DFT results

As measured, unstrained SrTe (Fm-3m) has a smallest direct gap of 3.6 eV (optical spectroscopy). According to HSE06@PBE, B1 strontium monotelluride ((001) plane strained biaxially by -1.6%) has a computed energy gap of 2.30 eV.
According to PBEsol, tetragonal Cd5S2Se2Te [I-4m2] has a computed energy gap of 0.42 eV.
According to PBEsol, orthorhombic hafnium germanate [Cmmm] has a computed energy gap of 1.45 eV.
In the lab, MoSSe (P3m1) shows a band gap of 1.96 eV (film, 1 layer, 13 K, scanning tunnelling spectroscopy). According to LDA, hexagonal MoSSe [P63mc] has a computed energy gap of 0.61 eV.